{"compound": "Ba2MnVSb4", "space_group": "I-4m2", "method": "MACE-MPA-0 (machine-learned potential)", "remark": "not the ground state", "min. optical phonon freq. at Γ (imag. as negative) [1/cm]": -66.98}
{"compound": "WMoSSe3", "space_group": "P3m1", "system": "(0001) plane strained biaxially by -1.5%", "method": "PBE+D3(BJ)", "lattice constant a [Å]": 3.197, "cell length c [Å]": 12.68, "ρ [g/cm^3]": 8.124, "mean nearest-neighbour (NN) spacing [Å]": 2.481, "d_min(W–first shell) [Å]": 2.409, "maximum first-shell W–neighbour separation r_max [Å]": 2.529}
{"compound": "hcp aluminum", "method": "EAM (force field)", "atomic volume [Å³/atom]": 17, "experiment": "Al (Fm-3m): volume = 16.41 Å³/atom (diffraction)"}
{"compound": "Ge2HfN4", "space_group": "Pm", "method": "DFT (PBEsol)", "atomic volume [Å³/atom]": 14}
{"compound": "BaCaLuAsO6", "space_group": "P42/mmc", "system": "(001) plane strained biaxially by -1%", "method": "PET-OMat-S (machine-learned potential)", "ΔE vs. the undeformed cell [meV atom⁻¹]": 2.642, "mean in-plane stress σ∥ (positive = tensile) [GPa]": -3.299}
{"compound": "Hf2VTiO8", "space_group": "P-4m2", "method": "PET-OMat-S (machine-learned potential)", "remark": "without LO-TO splitting", "maximum zone-center phonon frequency (no LO-TO splitting) [1/cm]": 678}
{"compound": "La4Y2O9", "space_group": "C2/m", "method": "DFT (r2SCAN)", "directionally averaged hole effective mass (harmonic mean) [mₑ]": 1.990}
{"compound": "Mo6CoCu", "space_group": "Pm-3", "method": "MACE-MPA-0 (machine-learned potential)", "min. optical phonon freq. at Γ (imag. as negative) [1/cm]": 101.2}
{"compound": "W3Mo2", "space_group": "Fmmm", "method": "DFT (PBE)", "atomic volume [Å³/atom]": 16}
{"compound": "CuInTe2", "space_group": "C2/m", "method": "DFT (PBE)", "d_min(In–first shell) [Å]": 3.068, "maximum first-shell In–neighbour separation r_max [Å]": 3.083}
{"compound": "CoNiGeSi", "space_group": "Pm", "method": "DFT (PBEsol)", "d_min(Ge–first shell) [Å]": 2.287, "maximum first-shell Ge–neighbour separation r_max [Å]": 2.629}
{"compound": "CdHg2Zn5S8", "space_group": "Pm", "method": "DFT (LDA)", "conduction-band effective mass [mₑ]": 0.12}